First-principles data

r²SCAN+D3(BJ) predicts that WMoS4 in P-6m2 (uniaxial [0001] strain of +1.5%) (remark: without LO-TO splitting) has a top optical phonon of 473 cm⁻¹.
r2SCAN predicts that GeOSe in P213 has a volume of 14.8 Å³ per atom.
LDA gives PbCdS2 in P-6m2 (remark: doubtful: it includes the strain energy of another functional's geometry) an energy of formation of -0.34 eV per atom.
r2SCAN gives Sc2InGaO6 in R3 ((0001) in-plane biaxial strain of +1.5%) a lattice constant a of 5.382 Å, a lattice constant c of 14.01 Å, a density of 5.253 g/cm³, a mean distance to the nearest neighbour of 2.044 Å, a shortest distance from O to its first shell of neighbours of 1.980 Å and a longest distance from O to its first shell of neighbours of 2.302 Å.
As measured, unstrained Sb2Se3 (Pnma) has a volume of 26.92 Å³/atom (diffraction). LDA predicts that Sb2Se3 in Pnma ((100) in-plane biaxial strain of +1%) has a volume of 26.4 Å³ per atom.
r2SCAN predicts that a nanosheet of Zr2HfSnTe8 (under an in-plane biaxial strain of +1.6%) has a work function of 5.48 eV.
PBEsol predicts that orthorhombic ZnSiN2 in Pna21 (+1.5% uniaxial strain along [100]) has a volume of 10.4 Å³ per atom.
As measured, TaN (P-6m2) has a bulk modulus of 351 GPa (powder, in situ high-pressure X-ray diffraction). PBE predicts that TaN in P-6m2 (fixed WN cell) has a bulk modulus of 424 GPa.
PBE+D3 gives Ag3Cu3Sn2 in Pm (remark: doubtful: it includes the strain energy of another functional's geometry) an energy of formation of -0.01 eV per atom.
WC predicts that Hf3ZrSe8 in P-4m2 (remark: doubtful: it includes the strain energy of another functional's geometry) has an energy of formation of -1.07 eV per atom.
MACE-MPA-0 (machine-learned potential) predicts that CdZn3 in Pmm2 has a volume of 17.0 Å³ per atom.
SevenNet-0 (machine-learned potential) predicts that V2Se5 in I4/mmm has a volume of 36.9 Å³ per atom.